DFT results

intermetallic Fe₅PtPdNi₃(110) (space group P4mm), film 5.5 angstroms in thickness
functional: HSE06 hybrid DFT
net spin moment: 1.94 Bohr magnetons per atom

AlAs₈BGa₆ (space group Pm), neutral As-on-Al antisite defect, simulation box of 64 atoms
functional: r2SCAN meta-GGA
remark: doubtful
computed maximum bandgap in the neighbourhood of the Fermi energy: 0.499 eV

intermetallic YCo₄Ga₈ (space group I4/mmm), neutral interstitial H atom, simulation box of 26 atoms
functional: r2SCAN meta-GGA
DOS within ~0.4 eV of EF: 0.591 states/eV per atom

GePtRu₃Si₃(110) (space group P4mm), film 8.5 angstroms in thickness
functional: r2SCAN meta-GGA
remark: doubtful
DOS within ~0.2 eV of EF: 0.357 states/eV per atom

rubidium lithium rhodium hydride Rb₂LiRhH₆ (space group P-3m1), (11-20) facet, film 11.8 angstroms in thickness
functional: r2SCAN meta-GGA
E_surf: 0.35 J m⁻²

K2TlInO4 (space group P2/m), Ga substituting for Tl, 1 in 6
functional: PET-OMat-S (machine-learned potential)
ΔE_sub: -2.22 eV

strontium tantalum oxide SrTa₂O₆ (space group C2/m)
functional: OFR2
cell volume per atom: 14.6 Å³/atom
experiment: SrTa2O6 (Pnma): volume 13.12 Å³/atom (diffraction)

Ni3CuAl2 (space group P4/mmm)
functional: r2SCAN meta-GGA
DOS within ~0.2 eV of EF: 0.494 states/eV per atom